Calculated properties

1. hafnium germanate (Cmmm, #65), (100) facet, thickness t = 9.9 Å: PBE computed min. direct gap 0.595 eV
2. CsI, (001) film, about 12 Å thick, with Ag for the outermost Cs: HSE06@PBE computed min. direct gap 1.890 eV
3. Al2SeS (R3m), sheet, 1 layer: HSE03 computed min. direct gap 3.310 eV
4. gallium orthophosphate (I-4, #82), (100) facet, thickness t = 7.4 Å: HSE06 computed min. direct gap 5.035 eV [observed: bulk GaPO4 (P3121): band gap = 7.1 eV]